Calculated properties

VMo3Cu4Al4 intermetallic (I4mm, #107), P = 8 GPa
functional: r2SCAN
change in volume: -4.343 %

yttrium ruthenium phosphide YRuP (P-62m, #189)
functional: vdW-DF-cx
remark: doubtful: it includes the strain energy of another functional's geometry
formation energy: -1.14 eV per atom

potassium lithium telluride KLiTe (P-6m2, #187)
functional: optPBE-vdW
bulk modulus: 19 GPa

TaGaSeCl4 (C2)
functional: optB88-vdW
hole mass (harmonic mean over directions): 0.569 m_e

Ti5Pd intermetallic (Cmmm, #65)
functional: LDA
density of states within about 0.2 eV of the Fermi level: 1.407 states/eV per atom

beryllium zinc sulfide BeZnS2 (P-4m2, #115), P = 3 GPa
functional: HSE06+D3(BJ)
calculated band gap: 3.99 eV

zirconium iron germanide Zr2FeGe (P2_1/m, #11)
functional: HSE06
remark: doubtful: it relaxed to a cell whose proportions differ from the given one's by over 8%
formation energy: -0.24 eV per atom

potassium sodium lithium sulfide K2NaLiS2 (P-4m2, #115)
functional: PET-OMat-S (machine-learned potential)
shear modulus (Hill average): 13.66 GPa
Young's modulus (Hill average): 34.69 GPa
elastic constant C11: 44.53 GPa
elastic constant C12: 13.03 GPa
elastic constant C13: 17.97 GPa
elastic constant C33: 39.24 GPa

Zr6Ag3Al2In intermetallic (Cmmm, #65)
functional: r2SCAN+rVV10
volume: 19.6 Å³ per atom

Cu3Ni3Sn2 intermetallic (Fmmm, #69), (100) biaxial strain, ε∥ = +3%, ε⊥ = 0
functional: r2SCAN
remark: without LO-TO splitting
highest zone-center phonon: 215 cm⁻¹

cadmium gallium oxide CdGa2O4 (P-42m, #111), biaxially strained by +2.4% in the (001) plane
functional: r2SCAN
calculated band gap: 1.95 eV
measured: unstrained CdGa2O4 (Fd-3m): band gap 3.5 eV (powder, diffuse reflectance)

AsAuO4Pb (P-1, #2)
functional: MACE-MPA-0 (machine-learned potential)
remark: doubtful: it relaxed to a cell whose proportions differ from the given one's by over 8%; without LO-TO splitting
highest zone-center phonon: 769 cm⁻¹

Ca3Sc4O9 (R3)
functional: PBEsol
calculated smallest direct gap: 4.058 eV

lithium barium phosphide LiBaP (P6_3/mmc, #194)
functional: TPSS
volume: 25.4 Å³ per atom

PtCd3 intermetallic (P4/mmm, #123), in the PtAu3 lattice
functional: HSE06
remark: doubtful
mean Fermi velocity: 11.34 10⁵ m/s

AgHSe (Aem2, #39), biaxially strained by +1% in the (100) plane
functional: SCAN+rVV10
calculated band gap: 1.26 eV